DFT results

| formula | symmetry | system | theory | remark | result | measured |
|---|---|---|---|---|---|---|
| Al$_8$Fe$_4$Ca | I4/mmm | double counting: fixed, kelvin: 600 | r²SCAN+DMFT at 600 K with a fixed double counting, paramagnetic | - | calculated paramagnetic-phase band gap from dynamical mean-field theory 0.0 eV | - |
| calcium magnesium nitride | P$\bar{3}$m1 | - | HSE06 | - | calculated minimum direct band gap 3.25 eV | band gap = 3.2 eV (trigonal P-3m1, powder, 300 K, diffuse reflectance) |
| Sc$_2$Cu$_2$O$_5$ | Pna2$_1$ | - | HSE06 | - | calculated minimum direct band gap 3.54 eV; D$_{calc}$ 4.88 g/cm3; energy above the lowest-energy combination of other phases 16 meV/atom | - |
| Al$_5$O$_3$N$_3$ | Pmm2 | - | the RPA on formation and cohesion (on r²SCAN's orbitals) | - | RPA atomization energy per atom 5.74 eV atom⁻¹; ΔE$_f$^RPA -2.30 eV atom⁻¹ | - |
| AlAuTi(0001) surface | P6$_3$/mmc | - | r2SCAN | - | specific surface energy 1.47 J/m² | - |
| IrBiO$_4$ | C2/c | - | r2SCAN | - | D$_{calc}$ 10.45 g/cm3; energy above the lowest-energy combination of other phases 7 meV/atom; cohesive energy 4.50 eV atom⁻¹; density of states at the Fermi level 0.28 per eV per atom | - |
| OsTc$_3$ | P6$_3$/mmc | - | r2SCAN | - | D$_{calc}$ 14.21 g/cm3; energy above the lowest-energy combination of other phases -5 meV/atom; cohesive energy 6.76 eV atom⁻¹; density of states at the Fermi level 0.85 per eV per atom | - |
| Sn$_5$Se$_6$ | C2/m | - | r²SCAN+rVV10 | - | D$_{calc}$ 5.92 g/cm3; energy above the lowest-energy combination of other phases 44 meV/atom; cohesive energy 3.45 eV atom⁻¹; density of states at the Fermi level 0.34 per eV per atom | - |
| Al$_3$Ni$_4$Mn | R$\bar{3}$m | - | r2SCAN | the magnetic order is undecided | maximum local magnetic moment 3.63 Bohr magnetons; saturation magnetisation μ_0M_s 0.00 T; spin polarization ratio at the Fermi energy (absolute value) 0.00 %; ferromagnetic stabilization energy relative to the lowest competing magnetic order -4 meV per magnetic atom | - |
| Ag2CdSiS4 | Pc | - | r2SCAN | - | E$_{form}$ -0.58 eV atom⁻¹ | - |
| Au$_3$RhZr$_2$ | P4mm | - | the RPA on formation and cohesion (on r²SCAN's orbitals) | from hcp Zr | ΔE$_f$^RPA -0.66 eV atom⁻¹ | - |
| molybdenum trifluoride | R$\bar{3}$c | - | r²SCAN+U | - | shear modulus of elasticity 20 GPa; E-modulus 48 GPa | - |
| Sc4AsS3 | R-3m | - | r²SCAN+rVV10 | - | calculated band gap 0.00 eV | - |
| Mo1 O5 U1 | Pcca | - | derived from the RPA on the spins' coupling (on r²SCAN+U's orbitals) | - | RPA stabilisation of the most favourable antiparallel state with respect to the ferromagnet 3 meV per magnetic atom | - |
| Nb3Al2 | P4/mbm | (101) surface | r2SCAN | - | specific surface energy 2.54 J/m² | - |
| As$_2$TeSe$_2$ | C2/m | - | AFQMC on cohesion (with the RPA's size correction) | - | AFQMC cohesive energy 2.80 eV atom⁻¹; fraction of the cohesive energy due to electron correlation 86 % | - |
| SrHfP2 | R-3m | - | r2SCAN | - | bulk modulus 83 GPa | - |
| Sr$_3$GaB$_3$O$_9$ | R$\bar{3}$ | - | derived from the RPA on the volume (on r²SCAN's orbitals) | - | density (RPA) 4.59 g/cm3 | - |
| MgPbO$_3$ | R$\bar{3}$ | - | r2SCAN | - | shear modulus of elasticity 66 GPa; E-modulus 171 GPa | - |
| Pb$_2$RhNa | Cmcm | - | derived from VASP (r²SCAN) and from the RPA on formation and cohesion (on r²SCAN's orbitals) | - | discrepancy in energy of formation between the random-phase approximation and the exchange-correlation functional 0.052 eV atom⁻¹ | - |
| Bi$_3$TiNd | Pbcm | - | r²SCAN+rVV10 | 4f levels left out | calculated band gap 0.00 eV | - |
| Ti$_3$ScN$_4$ | R$\bar{3}$m | - | r2SCAN | - | shear modulus of elasticity 197 GPa; E-modulus 476 GPa | - |
| B2 CoGa | Pm-3m | (221) surface | r2SCAN | - | specific surface energy 1.84 J/m² | - |
| GaZnMn$_2$ | P4/mmm | - | r2SCAN | - | maximum local magnetic moment 3.65 Bohr magnetons; saturation magnetisation μ_0M_s 0.00 T; spin polarization ratio at the Fermi energy (absolute value) 0.00 %; ferromagnetic stabilization energy relative to the lowest competing magnetic order -55 meV per magnetic atom | - |
| thortveitite-type calcium pyroarsenate | - | - | r2SCAN | - | mean atomic volume 14.4 Å³/atom | - |
| SiPN$_3$ | Cc | - | the RPA on the volume (on r²SCAN's orbitals) | - | RPA equilibrium volume 11.19 Å³/atom | - |
| Sn$_2$PdYb | Cmcm | - | r2SCAN | - | magnetic moment per atom 0.00 Bohr magnetons per atom | - |
| InAsTe$_3$ | P2$_1$/m | - | optB86b-vdW | - | mean atomic volume 29.8 Å³/atom | - |
| Cu2HgGeTe2Se2 | C2 | (100) surface | r²SCAN+rVV10 | - | specific surface energy 0.44 J/m² | - |
| triarsenic acid(01$\bar{1}$) surface | P$\bar{1}$ | - | r²SCAN+rVV10 | - | specific surface energy 0.28 J/m² | - |
| Rb$_2$AsCl$_5$ | I4mm | - | r²SCAN+rVV10 | - | D$_{calc}$ 2.94 g/cm3; energy above the lowest-energy combination of other phases 23 meV/atom; cohesive energy 3.03 eV atom⁻¹ | - |
| Ca$_2$K$_3$SbO$_6$(001) surface | C2/m | - | r2SCAN | - | specific surface energy 0.75 J/m² | - |